Calculated properties

Q: What does PBE+D3(BJ) give for CCsNS in Pnma (-0.5% equibiaxial strain in (001))?
A: The calculated band gap is 4.3 eV.

Q: What does GW (G0W0@PBE) give for the yttrium aluminum nitride YAlN2 in P-6m2?
A: The calculated band gap is 1.0 eV.

Q: What does HSE06@PBE give for delafossite AgAlO2 in R-3m (-3.6% [0001] uniaxial strain, lateral dimensions fixed)?
A: The calculated band gap is 3.2 eV.
In the lab, unstrained AgAlO2 (3-layer polytype, R-3m) shows a band gap of 3.2 eV (powder, diffuse reflectance).

Q: What does rVV10 give for a 2D form of PtS3Se3Sn2?
A: The calculated band gap is 1.0 eV.

Q: What does revPBE give for baddeleyite-type O2Ti in P2_1/c?
A: The calculated band gap is 2.3 eV.
Experiment gives O2Ti (phase not stated) a band gap of 3.0 eV (298 K).

Task: estimate the DFT (PBEsol) result for intermetallic NiAgCu2 in P2 (+1.5% equibiaxial strain in (001)).
Answer: calculated band gap 0.0 eV

Task: estimate the hybrid DFT (HSE06) result for the sodium copper selenide NaCuSe in P4/nmm (-1.2% strain applied along the [110] axis).
Answer: calculated band gap 1.3 eV

Q: What does HSE03 give for In4S2SeTe in P3m1 (+3% equibiaxial strain in (0001)) (remark: doubtful: the step to a band edge, which was taken from another method's bands, may not hold here)?
A: The calculated band gap is 0.2 eV.

Task: estimate the DFT (PBEsol) result for As3Ga2In4P3 in Cm (remark: doubtful: the gap is so narrow that the bands may be crossed or inverted).
Answer: calculated band gap 0.1 eV

Q: What does HSE06@PBE give for Cd2HgZn3S6 in P3m1?
A: The calculated band gap is 1.7 eV.

Q: What does HSE06@PBE give for HfPtS4 in P2/m (-3.6% biaxial strain in the (100) plane, other dimensions held)?
A: The calculated band gap is 1.0 eV.

Task: estimate the PBE0@PBE result for CaCl2 in Fm-3m.
Answer: calculated band gap 7.2 eV
Measurements on CaCl2 (Pnnm) find a band gap of 10.5 eV (single crystal, XPS and quantum yield).

Q: What does DFT (PBEsol) give for ordered In0.5Al0.5Sb in P-4m2 (+1.5% equibiaxial strain in (001))?
A: The calculated band gap is 0.4 eV.

Task: estimate the DFT (r2SCAN) result for the calcium titanium molybdenum oxide Ca2TiMoO6 in P4/mmm.
Answer: calculated band gap 0.0 eV

Task: estimate the DFT-LDA result for MoSTe in P-3m1 (+3% equibiaxial strain in (0001)).
Answer: calculated band gap 0.0 eV

Task: estimate the RPBE result for the palladium platinum aluminum germanide Pd3PtAl3Ge in R3 (+1.6% equibiaxial strain in (0001)).
Answer: calculated band gap 0.0 eV

Q: What does revPBE+D3(BJ) give for P2Se3 in P2_1/c (-1.2% strain applied along the [100] axis)?
A: The calculated band gap is 0.9 eV.

Task: estimate the rev-vdW-DF2 result for MoSe4Sn3Te4 in P3m1.
Answer: calculated band gap 0.0 eV

Q: What does DFT (PBEsol) give for cubic Laves phase Al2Y (under an applied pressure of 1 GPa)?
A: The calculated band gap is 0.0 eV.
When Al2Y (Fd-3m) at ambient pressure is measured, the band gap is 0 eV (a metal, no gap).

Q: What does RPBE give for GeO3Ti in Pm-3m?
A: The calculated band gap is 2.1 eV.

Q: What does DFT (r2SCAN) give for PdSeTe in P3m1 (-2% equibiaxial strain in (11-20))?
A: The calculated band gap is 0.0 eV.

Task: estimate the DFT-LDA result for the magnesium tin oxide MgSn5O6 in P4mm (+3% equibiaxial strain in (001)).
Answer: calculated band gap 1.0 eV

Task: estimate the HSEsol result for gamma-GaSe in R3m (remark: doubtful: the step to a band edge, which was taken from another method's bands, may not hold here).
Answer: calculated band gap 1.4 eV
Experiment gives GaSe (R3m) a band gap of 2.0 eV.

Q: What does GW (G0W0@PBE) give for β-ClCu?
A: The calculated band gap is 1.7 eV.
Experiment gives ClCu (F-43m) a band gap of 3.4 eV.